* Rb₂FeF₅ (rubidium iron fluoride) in #123, under uniaxial strain of +3% in the [001] direction: r²SCAN cell volume per atom 19.1 A^3/atom; vs lab value: unstrained Rb2FeF5 (Pnma): volume 16.48 Å³/atom (diffraction)
* La₄TiZrO₁₀ (lanthanum titanium zirconium oxide) in #38: r²SCAN cell volume per atom 17.1 A^3/atom
* In₂TeSe in #164: PET-OMAD-S+D3(BJ) (machine-learned potential) cell volume per atom 30.1 A^3/atom
* NaErO2 in I41/amd: r²SCAN cell volume per atom 13.2 A^3/atom; vs lab value: NaErO2 (C2/c): volume 13.45 Å³/atom (diffraction)
* Ba₆Bi₃N₂ (barium bismuth nitride) in #139: HISS (remark: doubtful: it relaxed to a cell whose proportions differ from the given one's by over 8%) cell volume per atom 37.4 A^3/atom
* Si₅S₆ in #12: GGA-PBEsol cell volume per atom 16.9 A^3/atom
* LaFeSi in P4/nmm, +3% biaxial strain in the (100) plane: HSE06 cell volume per atom 21.4 A^3/atom
* Zr-Au-Al compound ZrAu₆Al in #123: GGA-PBEsol cell volume per atom 17.3 A^3/atom